strontium magnesium fluoride (P4/nmm, tetragonal)
functional: PET-MAD-S 1.6 (machine-learned potential)
volume per atom: 13 Å³/atom
lab value: SrMgF4 (P21): volume 13.20 Å³/atom (150 K, diffraction)